DFT results

Cs2KInBr3Cl (space group Pm) / HSE06 hybrid DFT (remark: doubtful: it includes the strain energy of another functional's geometry) / energy of mixing from Cs2KInBr4 and Cs2KInCl4 in the P2/m structure: 1.361 meV/atom
chalcopyrite CdSnAs2, uniaxially strained by +1% along [110] / HSE06 hybrid DFT / computed smallest direct gap: 0.221 eV / energy relative to the unstrained cell: 0.691 meV/atom / uniaxial stress, positive in tension: 0.739 GPa; vs experimental value: unstrained CdSnAs2 (chalcopyrite, I-42d): band gap = 0.26 eV (0 K)
La2Rh4NiPdB2 (space group I4/mmm) / HSE12 / computed band gap: 0.00 eV
Ti4AlSnC2 (space group P-6m2) / GGA-PBEsol / volume: 14.1 Å³ per atom
La4N2O3 (space group C2/m) / MACE-MPA-0 (machine-learned potential) (remark: without LO-TO splitting) / highest zone-center phonon: 537 cm⁻¹
HfZr2Rh6Ga3 (space group Immm), at a pressure of 7.5 GPa / GGA-PBEsol / density of states within about 0.4 eV of the Fermi level: 0.293 states/eV per atom
RbScTe2 (space group R-3m) / GGA-PBEsol / elastic Debye temperature: 205.0 K
Na2LaScSeS3 (space group Pm) / MACE-MPA-0 (machine-learned potential) / shear modulus (Hill average): 23.34 GPa / Young's modulus (Hill average): 58.57 GPa / Poisson's ratio (Hill average): 0.255 / longitudinal speed of sound in a polycrystal: 4.505 km/s / transverse speed of sound in a polycrystal: 2.585 km/s / elastic Debye temperature: 296.1 K
YAgSn (space group F-43m) / GGA-PBEsol (remark: doubtful) / electron-phonon coupling constant λ: 0.082 / electrons' mean free path at 300 K: 20.42 nm
B6Sb5P (space group P31m) / GGA-PBEsol / formation energy: 0.26 eV per atom
MoP (space group P-6m2), (11-20) in-plane biaxial strain of +2% / GGA-PBEsol / phonon-limited resistivity at 300 K: 11.5 μΩ cm
c-Zr3N4 (space group I-43d), +2% biaxial strain in the (001) plane, other dimensions held / PET-OMat-S (machine-learned potential) / lowest optical phonon at the zone centre (negative if imaginary): 105.5 cm⁻¹
V3Mo3Al2C4 (space group P3m1) / PET-MAD-S 1.6 (machine-learned potential) (remark: without LO-TO splitting) / highest zone-center phonon: 669 cm⁻¹
B2 RuAl, uniaxially strained by -3.6% along [001] / r2SCAN meta-GGA / phonon-limited resistivity at 300 K: 6.5 μΩ cm; vs experimental value: unstrained RuAl (Pm-3m): resistivity = 14.3 μΩ cm (polycrystal, 300 K, van der Pauw)
zinc-blende GaN (space group F-43m), (110) in-plane biaxial strain of -2% / GGA-PBEsol / computed smallest direct gap: 1.810 eV; vs experimental value: unstrained GaN (zinc blende, F-43m): band gap = 3.28 eV (direct)
CsGaNH (space group P3m1) / LDA (VWN) / computed smallest direct gap: 1.354 eV
Pd3Zn (space group Pm-3m), (001) in-plane biaxial strain of +0.75% / WC / lowest optical phonon at the zone centre (negative if imaginary): 129.3 cm⁻¹
cubic BN, +1.5% [110]/[001] shear strain / sX-LDA / computed smallest direct gap: 10.33 eV; vs experimental value: BN (hexagonal (h-BN), P63/mmc): smallest direct gap = 6.45 eV (film, doped, 300 K, photocurrent excitation spectroscopy)
AlB2 (space group P6/mmm), uniaxially strained by -1.2% along [11-20] / DFT-LDA / volume: 8.2 Å³ per atom
BaScAgSe3 (space group Cmcm), in the BaYAgSe3 lattice / HSE06 hybrid DFT / lowest optical phonon at the zone centre (negative if imaginary): 26.13 cm⁻¹
Rb2SnBrCl3I2 (space group Fmm2) / r2SCAN meta-GGA / electron effective mass: 0.40 electron masses
PbH2CdO2Cl2 (space group P3m1) / WC / lowest optical phonon at the zone centre (negative if imaginary): 38.31 cm⁻¹
Hf2CS (space group R3m) / GGA-PBEsol (remark: doubtful) / phonon-limited resistivity at 300 K: 32.1 μΩ cm
MgCdSe2 (space group P-4m2), ε_biax = -3.6% in the (001) plane, all other strains zero / DFT-LDA / energy relative to the unstrained cell: 26.46 meV/atom / mean in-plane stress, positive in tension: -4.735 GPa